Computed values

With rev-vdW-DF2, we obtain for a 2D slab of BiGeSbTe4 (space group Pm, no. 6) (N = 2 layers) (remark: doubtful) a work function of 4.4 eV.

With DFT (PBEsol), we obtain for the neutral point defect V_S in CdS2Se2Zn3 (space group Cmm2, no. 35) (32 atoms per supercell, pure elements as reference) a defect formation energy of 3.2 eV.

Calculations on the (110) surface of rock-salt AgCl (space group Fm-3m) (15.4 Å film) with DFT (PBEsol) yield a calculated min. direct gap of 0.847 eV. Experiment gives bulk AgCl (Fm-3m) a smallest direct gap of 5.15 eV (single crystal, direct transition at zone centre).

With PET-MAD-S 1.6+D3(BJ) (machine-learned potential), we obtain for CsF2K (space group P4/mmm, no. 123) a volume of 23 Å³ per atom.

With DFT (PBE), we obtain for the point defect Ta_Nb in HfN3NbZr (space group Imm2, no. 44) (dopant: Ta, 20%) a D(E) averaged from about 0.4 eV below to about 0.4 eV above EF of 0.345 states/eV per atom.

With DFT (PBE), we obtain for the point defect Sn_Nb (site 2 of 2) in N4Nb3Ta (space group P-6m2, no. 187) (substitution level 1/12) an a-axis length of 2.967 Å, a unit cell dimension c of 11.64 Å, an avg. dopant–NN distance (6 neighbors) of 2.384 Å and a change in average atomic volume of 1.457 %.

With DFT (PBE), we obtain for the (110) surface of B3 beryllium telluride (thickness t = 6.0 Å) an EA of 4.3 eV.

With MACE-MPA-0+D3(BJ) (machine-learned potential), we obtain for a neutral Li vacancy (13-fold site) in alpha-LiH2N (space group I-4) (32-atom cell, from the pure elements) a defect formation energy of 2.2 eV.

With PBEsol+D3(BJ), we obtain for cubic zinc(II) selenide a volume of 22 Å³ per atom. When it is measured, the volume is 22.55 Å³/atom (diffraction).

Calculations on the point defect Ga_Ge in GeSi3Ti4 (space group Fmmm, no. 69) (substitution level 1/4) with PET-OMat-S (machine-learned potential) yield an energy of substitution of 0.1 eV.

With revPBE, we obtain for a neutral Mg vacancy (site 3 of 3) in Mg7Al (space group P-6m2) (48-atom cell) a D(E) averaged from about 0.4 eV below to about 0.4 eV above EF of 0.414 states/eV per atom.

With r2SCAN meta-GGA, we obtain for the (110) surface of MgO (space group Fm-3m) (6.0 Å film) (remark: doubtful: it includes the strain energy of another functional's geometry) an E_surf of 2.5 J/m^2. Measurements on MgO (Fm-3m) find a mean surface energy of 1 J/m² (298 K, in vacuum or inert gas).

With DFT (PBEsol), we obtain for the (11-20) surface of CCrMoN (space group P-6m2, no. 187) (thickness t = 6.9 Å) (remark: doubtful) a mean nearest-neighbour (NN) spacing of 1.976 Å, a slab thickness between the outermost nuclei of 5.357 Å and a separation of the closest pair of atoms of 1.863 Å.

Calculations on the (110) surface of Sc4InN5 (space group I4/mmm) (4.6 Å film) with revPBE yield an EA of 2.4 eV.

Calculations on the point defect N_O in AuInO2 (space group R-3m, no. 166) (dopant: N, 12.5%) with r2SCAN meta-GGA yield a D(E) averaged from about 0.4 eV below to about 0.4 eV above EF of 0.354 states/eV per atom.

Calculations on a neutral H vacancy in LiH (space group Fm-3m) (54-atom cell) with HSE06 hybrid DFT yield a calculated largest Eg near the Fermi energy of 2.155 eV, a calculated E_LUMO − E_HOMO of 1.350 eV, a net spin magnetization integrated over the cell of 1 Bohr magnetons and a maximum spin magnetic moment on a single atom of 0.015 Bohr magnetons.

Calculations on AlCMn2Sc (space group P4/mmm, no. 123) with r2SCAN meta-GGA yield a volume of 15 Å³ per atom.

Calculations on the point defect W_Mo in wolframite-type manganese(II) molybdate (space group P2/c, no. 13) (substitution level 1/4) with RPBE+U yield a net spin magnetization integrated over the cell of 0.000 Bohr magnetons and a maximum spin magnetic moment on a single atom of 4.548 Bohr magnetons.

Calculations on 3C-gallium(III) phosphide with PET-OMat-S (machine-learned potential) yield a longitudinal sound velocity vl (polycrystalline) of 5.941 km s⁻¹, a polycrystalline transverse sound velocity of 3.526 km s⁻¹ and a Debye temperature from elastic wave velocities of 422.3 K. Experiment gives it a longitudinal speed of sound of 6.32 km/s (298 K), a transverse speed of sound of 3.75 km/s and a Debye temperature of 444 K (from the low-temperature elastic constants, on a single crystal).

Calculations on a 2D slab of B3NP2 (space group Cmcm, no. 63) (1-layer-thick film) with rev-vdW-DF2 yield an EA of 3.6 eV.

With DFT (PBE), we obtain for FeB-type NiY a D(E) averaged from about 0.2 eV below to about 0.2 eV above EF of 0.740 states/eV per atom.

Calculations on TaTi3Si4 (space group Pmmm) with r2SCAN meta-GGA yield a D(E) averaged from about 0.4 eV below to about 0.4 eV above EF of 0.544 states/eV per atom.

With DFT (PBE), we obtain for Ge3Si2Sn (space group Imm2, no. 44) an a-axis length of 4.099 Å, a b lattice parameter of 12.28 Å, a unit cell dimension c of 5.804 Å, a volumetric mass density of 4.464 g/cm^3, a mean nearest-neighbour (NN) spacing of 2.463 Å and a minimum interatomic distance excluding H atoms of 2.428 Å.

With HSEsol, we obtain for the point defect P_S in a sheet of Pt3SSe5 (substitution level 1/4) (remark: doubtful) a calculated largest Eg near the Fermi energy of 0.957 eV.

With HSE06 hybrid DFT, we obtain for the (001) surface of rock-salt thallous iodide (thickness t = 3.6 Å) an E_vac − E_VBM of 5.8 eV. When TlI (Cmcm) is measured, the ionisation energy is 5.6 eV (p-type).

Calculations on a 2D slab of SSe3Sn2 (space group P21/m, no. 11) (1-layer-thick film) with RPBE+D3 yield an EA of 4.8 eV.

Calculations on the neutral point defect Sb_Al (site 6 of 6) in Al2BiSb (space group Pm, no. 6) (24-atom supercell) with DFT (PBEsol) yield a mean outward relaxation of the nearest neighbours around the defect of 0.239 Å and a largest displacement magnitude among host-lattice atoms of 0.330 Å.

With DFT (PBEsol), we obtain for As2In6P3Sb (space group P31m, no. 157) an a-axis length of 7.392 Å, a unit cell dimension c of 7.027 Å, a volumetric mass density of 5.260 g/cm^3, a mean nearest-neighbour (NN) spacing of 2.589 Å and a separation of the closest pair of atoms of 2.555 Å.

Calculations on a sheet of NiPS4 (space group C2/m) (2 layers) with DFT-LDA yield a D(E) averaged from about 0.2 eV below to about 0.2 eV above EF of 0.559 states/eV per atom and a maximum spin magnetic moment on a single atom of 0.000 Bohr magnetons.

Calculations on the (0001) surface of WRh3 (space group P63/mmc) (4.4 Å film) with PET-OMAD-S (machine-learned potential) yield an E_surf of 2.3 J/m^2.

With DFT (PBEsol), we obtain for the (010) surface of Al4AsP3 (space group Cm, no. 8) (thickness t = 3.9 Å) a mean nearest-neighbour (NN) spacing of 2.311 Å, a slab thickness between the outermost nuclei of 2.663 Å and a separation of the closest pair of atoms of 2.293 Å.

With DFT (PBEsol), we obtain for the (110) surface of aluminium antimonide (space group F-43m, no. 216) (thickness t = 13.1 Å) an EA of 4.3 eV. In experiments on it, the electron affinity is 3.65 eV (single crystal, (110) face, photoelectric threshold minus gap).